Simulation summary

r2SCAN predicts that Pd2GaAl (P21) has a ΔEf of -0.79 eV/atom. r²SCAN+rVV10 gives the (001) surface of ClNbO2 (No. 11) an E_vac − E_VBM (semilocal DFT) of 8.43 eV and a CBM depth below vacuum (semi-local functional) of 5.43 eV. r2SCAN gives KO2Sb (No. 15) a ΔEf of -1.65 eV/atom. Our DFT code (PBEsol) predicts that SiO2: α-quartz with 3 C added, structure c0c0ee has an energy relative to the initial configuration of -0.88 eV. PET-MAD, on structures that it relaxed and DFT didn't gives the (210) surface of LaRhSi (No. 198) (remark: on (210), with the saddle 0.58 eV below the gas) a MLIP activation barrier Ea for N2 dissociation from the gas phase at MLIP-optimized geometries of 0.00 eV. r2SCAN predicts that the (100) surface of BaC4LaNi2 (No. 38) (no spin) has a surface formation energy of 0.84 J/m2. PBE predicts that Na2Se6Ta3 (No. 189) has a magnetization M of 0.00 μ_B/atom. VASP (RPBE) predicts that Ir3Pt/Ru/Pd(111) under +1% strain has an energy of the most favorable exchange with the second layer of -0.01 eV, a residual of OH from the linear scaling relationship (LSR) of -0.06 eV, a η_ORR of 1.18 V and a dissolution potential of 1.28 V. DD-r²SCANH with spin-orbit coupling predicts that F4Na2Pd (No. 14) has a calculated band gap of 6.75 eV. PBE gives the (10-12) surface of PdBi (P63/mmc) an electron work function of 4.36 eV. r2SCAN predicts that EuCuSF (P4/nmm) has a cell volume per atom of 16.3 A^3/atom. In the lab, it shows a volume of 16.85 Å³/atom (diffraction). r2SCAN gives HTeZn (No. 156) a magnetization M of 0.00 μ_B/atom.